[r²SCAN+SOC] PtAg3 in #139: ΔE_f = 0.01 eV atom⁻¹
[PBEsol] Hg3Be5S7Se in P3m1, +1.6% biaxial strain in the (10-10) plane: strain energy = 4.305 meV/atom, average in-plane stress (σ_xx + σ_yy)/2 (tensile > 0) = 2.391 GPa
[BLYP] Ir3Te4 in #166, biaxially strained by -0.8% in the (11-20) plane: N(E) within ~0.2 eV of E_F = 0.929 states/eV per atom
[AM05] Hf2TaGe6 in #21 (remark: doubtful: it includes the strain energy of another functional's geometry): ΔE_f = -0.49 eV atom⁻¹
[rSCAN] Li2MgCl4 in #65, same cell size and shape as Li2MgBr4: electron effective mass = 0.44 m₀
[HSE06] BaBiSe2F in P4/nmm, +1% uniaxial strain along [110]: mean transverse normal strain = -0.274 %
[SOGGA11] Mg2PdH4 in #139: calculated energy band gap = 0.00 eV
[SevenNet-l3i5 (machine-learned potential)] CrBiS2 in C2/m: ΔE_f = -0.55 eV atom⁻¹
[HSE06] Cr4Mo in #166, same cell size and shape as V4Mo: calculated energy band gap = 0.00 eV
[SevenNet-l3i5+D3(BJ) (machine-learned potential)] As2SO2 in P1, P1 order with 56% unlike pairs: total energy with respect to the C2-ordered phase = -13.69 meV/atom
[MACE-MPA-0 (machine-learned potential)] inverse perovskite Ca3SnO, ε_[111] = -0.75%, uniaxial: atomic volume = 23.0 Å³ per atom [observed: unstrained Ca3SnO (Pm-3m): volume 22.59 Å³/atom (diffraction)]
[PBEsol] Ti5Ni6Cu in #71: lowest zone-centre optic mode frequency (negative when imaginary) = -80.25 cm^-1
[MACE-MPA-0 (machine-learned potential)] HfVO4 in #109, ε_[100] = +0.5%, uniaxial: atomic volume = 11.6 Å³ per atom
[r2SCAN] CrRh2 in #139: Debye temperature from elastic constants = 507.1 K
[r²SCAN+rVV10] Sc2Se2S in #160: bulk modulus = 38 GPa
[LDA] C7H3ClN2O2 in #2, pressurized to 3 GPa (remark: doubtful): electron effective mass = 5.38 m₀
[r²SCAN+D3(BJ)] Ti3PtS8 in #166, biaxially strained by +4.5% in the (0001) plane: atomic volume = 20.7 Å³ per atom
[PBEsol] Cr3Mo3Sn2 in #148: bulk modulus = 224 GPa
[HSE06] Pd3Pt2Fe3 in #166, same cell size and shape as Co3Pt2Fe3: calculated energy band gap = 0.00 eV
[revTPSS] Ti3C2N in #71, pressurized to 3 GPa: N(E) within ~0.2 eV of E_F = 0.258 states/eV per atom
[PBEsol] TaTi3Al8 in #8: atomic volume = 15.7 Å³ per atom
[MACE-MPA-0 (machine-learned potential)] MnSn in #12: shear modulus (VRH average) = 44.66 GPa, Hill-averaged Young's modulus = 108.4 GPa, ν_H = 0.214, polycrystalline longitudinal elastic wave velocity v_l = 3.985 km/s, transverse wave speed c_T in a polycrystalline solid = 2.405 km/s, Debye temperature from elastic constants = 298.4 K
[r2SCAN] IrRh6In in #123, ε_[001] = -1.5%, uniaxial: atomic volume = 14.4 Å³ per atom
[HSE06] KBiTi2O6 in #146: atomic volume = 12.3 Å³ per atom
[r²SCAN+D3(BJ)-ATM] C6Cl4BrNO in #4: lowest zone-centre optic mode frequency (negative when imaginary) = 10.47 cm^-1
[r2SCAN] Pt4MgGa5 in #8, ε_[001] = +1%, uniaxial: longest center-to-vertex distance in the Pt coordination polyhedron = 3.091 angstrom, mean transverse normal strain = -0.346 %
[MACE-MPA-0 (machine-learned potential)] Ir4N in #221: lowest zone-centre optic mode frequency (negative when imaginary) = -71.27 cm^-1
[PBEsol] TiRu4Ge3 in #139: lowest zone-centre optic mode frequency (negative when imaginary) = 109.6 cm^-1
[MS-PBEl] MnAl12 in #204, +1.5% uniaxial deformation along [111], cell otherwise fixed: N(E) within ~0.4 eV of E_F = 0.279 states/eV per atom
[PBEsol] 87R-SiC, ε_[1-100] = +1.5%, uniaxial: strain energy = 3.317 meV/atom, uniaxial stress σ (positive in tension) = 6.836 GPa
[HSE06] MgZnS2 in #9: atomic volume = 21.2 Å³ per atom
[rVV10] C6H10Br2HgN2S4 in #2, pressurized to 6 GPa: electron effective mass = 1.49 m₀